Calculated properties

Within HSE06@PBE, KO<sub>3</sub>Br in R3m (biaxially strained by -2% in the (0001) plane) is found to have a theoretical minimum direct band gap of 5.223 eV.
In<sub>3</sub>AlP<sub>4</sub> in P3m1 was studied in PW91, where its theoretical minimum direct band gap equals 1.070 eV. Measurements on In3AlP4 (alloy, P63mc) find a band gap of 2.05 eV (nanostructure, 300 K, cathodoluminescence).